Simulation summary

When NbN [Fm-3m] is calculated with r²SCAN, the rate of change of the top mode's frequency with pressure is 3.9 cm-1/GPa, the mode Grüneisen parameter γ of the highest optical phonon is 3.27, the lowest mode Grüneisen parameter γi, excluding modes below 50 cm-1 is 3.27 and the bulk modulus (K) is 323 GPa. As measured, it has a bulk modulus of 292 GPa (single crystal, from measured single-crystal elastic constants).